Computed values

Compound  Space group  System  Theory  Remark  Result  expt.
W₂Ru₅Co  Amm2, no. 38  -  DFT-r2SCAN  -  density of states N(E) averaged over approximately E_F ± 0.2 eV 0.841 states/eV per atom; Voigt–Reuss–Hill shear modulus 175.1 GPa; isotropic Young's modulus in the Voigt–Reuss–Hill (VRH) scheme 445.9 GPa; VRH Poisson's ratio 0.273; v_L (polycrystal) 6.287 km s⁻¹; S-wave velocity of the polycrystalline material 3.513 km s⁻¹  -
ordered Ti₀.₅Zr₀.₅SeTe  C2/m, no. 12  -  optB88-vdW  -  density of states N(E) averaged over approximately E_F ± 0.2 eV 0.297 states/eV per atom  -
ordered Ta₁.₅Nb₀.₅WAg  Pmm2, no. 25  at 3 GPa  optB88-vdW  -  density of states N(E) averaged over approximately E_F ± 0.2 eV 0.840 states/eV per atom  -
SnTiCl₆  Fm3̄m, no. 225  -  DFT-HSE06  doubtful: it includes the strain energy of another functional's geometry  heat of formation -1.32 eV per atom  -
Cs2TlCl5  I4mm  -  DFT (LDA)  -  atomic volume 32.0 A^3/atom  Cs2TlCl5 (Pnma): volume 32.49 Å³/atom (diffraction)
ordered Hf₀.₅Zr₀.₅Ga  C2, no. 5  -4.5% biaxial strain in the (100) plane  DFT-r2SCAN  -  perpendicular strain ε_⊥ along the (100) normal 2.961 %  -
KIrTe2  R-3m  -  DFT-HSE06  -  density ρ 7.189 g/cm³; nearest-neighbor distance averaged over all atoms 2.892 Å; lattice parameter a 4.089 Å; lattice parameter c 23.29 Å; ⟨d⟩ from the Te site to its 3 NNs 2.686 Å  -
ScPd4ZnGa2  Immm  -  r2SCAN-L  -  density of states N(E) averaged over approximately E_F ± 0.4 eV 0.375 states/eV per atom  -
PdPbI₆  R3̄m, no. 166  -0.75% biaxial strain in the (0001) plane  PET-MAD-S 1.6 (machine-learned potential)  -  energy difference ΔE with respect to the unstrained lattice 0.289 meV/atom; average in-plane normal stress (+ tensile, − compressive) -0.154 GPa  -
Ba₆Zn₂AgIn₃  Immm, no. 71  -  optB88-vdW  doubtful: it includes the strain energy of another functional's geometry  heat of formation -0.40 eV per atom  -
TiNbC  P3m1, no. 156  P3m1 order with 25% unlike pairs  PET-OMat-S (machine-learned potential)  -  energy relative to the P3̄m1 ordering with 12% unlike pairs 6.763 meV/atom  -
SbCr₂AlO₆  R3, no. 146  -  MACE-MPA-0+D3(BJ) (machine-learned potential)  -  C44 69.84 GPa; VRH Poisson's ratio 0.338; v_L (polycrystal) 7.125 km s⁻¹; S-wave velocity of the polycrystalline material 3.528 km s⁻¹; Debye temperature from elastic constants 532.1 K  -